First-principles data

Q: What does HSE06 give for hexagonal ScGaO3 (space group P6_3/mmc) (biaxially strained by -2.4% in the (11-20) plane)?
A: The calculated Eg is 4.90 eV.

Task: estimate the PBE result for trigonal CdZn2S2Se (space group P3m1).
Answer: calculated Eg 1.36 eV

Q: What does rSCAN give for rhombohedral HgMnSeTe (space group R-3m)?
A: The calculated Eg is 0.00 eV.

Q: What does HSE03 give for fluorite PrO2 (external pressure of 12 GPa)?
A: The calculated Eg is 0.00 eV.
Experiment gives PrO2 (Fm-3m) at ambient pressure an optical gap of 2.0 eV (from O 2p to Pr 4f states, at an unstated temperature, by diffuse reflectance).

Task: estimate the B3PW91 result for BAs (space group P63/mmc).
Answer: calculated Eg 0.00 eV
Measurements on BAs (F-43m) find a band gap of 1.8 eV (approximate value).

Q: What does HSEsol give for monoclinic ordered Zr0.25Ti0.75O2 (space group P2)?
A: The calculated Eg is 4.36 eV.

Task: estimate the PBEsol result for SiMo4Ge7 (space group Pm) (-0.5% biaxial strain in the (001) plane).
Answer: calculated Eg 0.00 eV

Task: estimate the PBE+D3(BJ) result for tetragonal Na2SnPbI6 (space group P4/mmm) (external pressure of 6 GPa).
Answer: calculated Eg 0.00 eV